Simulation summary

[r²SCAN] Nb2VPt in P42/mmc: K0 = 201 GPa
[r²SCAN] SrO2 in I4/mmm: K0 = 87 GPa
[r²SCAN+rVV10] NaCaScCl6 in P-31c: K0 = 25 GPa
[r²SCAN+rVV10] Au2P2Se6 in C2/m: K0 = 25 GPa
[r²SCAN] Ir4PdGa5 in P4/mmm: K0 = 220 GPa
[r²SCAN] Ba2Mg16Ag in R3m: K0 = 33 GPa
[r²SCAN] Zr2GaSn in P21/m: K0 = 113 GPa
[r²SCAN] YNi2B2C in I4/mmm: K0 = 194 GPa; vs experimental value: bulk modulus 201.6 GPa (single crystal, 77 K, from ultrasonic single-crystal elastic constants)